Computed values

crystal, space group, method, result, observed
rhombohedral Bi2Se3, R-3m, r2SCAN+rVV10, average volume per atom 29.1 Å^3/atom, volume 28.38 Å³/atom (diffraction)
PdHg, P4/nmm, r²SCAN, ρ_calc 13.94 g/cc; energy above the lowest-energy combination of other phases 121 meV/atom; cohesive energy per atom 2.38 eV atom⁻¹; D(E_F) 0.35 per eV per atom, "PdHg (potarite, P4/mmm): density 15.09 g/cm³ (calculated from cell, X-ray)"
CuInGe2P4, I-42m, r²SCAN, net magnetization 0.00 μB/atom, -
Cu3BaNa2P3, P-6m2, r2SCAN+rVV10, net magnetization 0.00 μB/atom, -
GaSeBr, P2_1/c, rev-vdW-DF2, average volume per atom 28.0 Å^3/atom, -
AuNaSi, Imm2, PBEsol, Allen–Dynes logarithmic average frequency 13.3 meV; λ⟨ω²⟩ 154 meV², -
Ba2NaNH2, R-3m, r2SCAN+rVV10, enthalpy of formation -0.56 eV atom⁻¹, -
TlSnF5, P4/m, r2SCAN+rVV10, maximum zone-center phonon frequency without the nonanalytic correction 585 1/cm; frequency of the most intense Raman mode in the 120–400 cm⁻¹ range 150 1/cm; Raman scattering efficiency of the strongest peak in the 120–400 cm⁻¹ range 84.8 10⁻⁹ per cm and steradian; differential Raman cross-section per unit volume summed over all non-LO lines between 120 and 400 cm⁻¹ 94.4 10⁻⁹ per cm and steradian; integrated intensity of the strongest Raman peak between 120 and 400 cm⁻¹ relative to the whole spectrum 35 %, -
KBi2SbO6, R3, HSE06, computed direct gap E_g^dir 4.05 eV, -
BiCaI, P4/nmm, r2SCAN+rVV10, ρ_calc 6.44 g/cc; energy above the lowest-energy combination of other phases 34 meV/atom; cohesive energy per atom 3.27 eV atom⁻¹; D(E_F) 0.16 per eV per atom, -
Th2Hg, I4/mcm, r²SCAN, "ω_log (r2SCAN) 7.4 meV; r2SCAN London penetration depth λ_L in the clean limit 63 nm; clean-limit coherence length (r2SCAN) 294 nm; spread of SC gap Δ(k) over the FS, r2SCAN 35 %; λ⟨ω²⟩ 41 meV²", -
CsCl-type AlCo, -, r²SCAN, enthalpy of formation -0.54 eV atom⁻¹, formation enthalpy -0.559 eV/atom
CaSrICl3, P2_1, r2SCAN+rVV10, computed electronic band gap 4.67 eV, -
BiMnNa, Cmcm, r2SCAN+rVV10, ρ_calc 6.32 g/cc; energy above the lowest-energy combination of other phases 53 meV/atom; cohesive energy per atom 2.66 eV atom⁻¹, -
K2O, P-62m, HSE06, computed electronic band gap 3.55 eV, -
Li4NCl, R-3m, r²SCAN, average volume per atom 12.5 Å^3/atom, -